Task: estimate the r²SCAN+D3 result for 1T-zirconium disulfide.
Answer: volume 22.7 Å³/atom

Q: What does HSE06 give for marcasite-type ruthenium diantimonide?
A: The formation energy is -0.42 eV/atom.
As measured, it has a formation enthalpy of -50.39 kJ/mol (powder, high-temperature direct synthesis calorimetry).

Q: What does optB86b-vdW give for filled skutterudite LaFe4Sb12?
A: The isotropic shear modulus is 59.1 GPa, the isotropic Young's modulus is 146 GPa, the isotropic Poisson's ratio is 0.236, the elastic constant C11 is 201 GPa, the elastic constant C12 is 37.8 GPa and the elastic constant C13 is 37.8 GPa.
When it is measured, the shear modulus is 57 GPa (skutterudite, 298 K, 99% dense), the Young's modulus is 141 GPa (skutterudite, 298 K, 99% dense) and the Poisson's ratio is 0.23 (skutterudite, 298 K, 99% dense).

Q: What does HSEsol give for ottemannite tin sesquisulfide (Pnma)?
A: The lattice constant a is 8.894 Å, the lattice constant b is 3.733 Å and the lattice constant c is 14.020 Å.
Experimentally, it has a = 8.878, b = 3.751, c = 14.02 Å (diffraction, on the paper's own axes).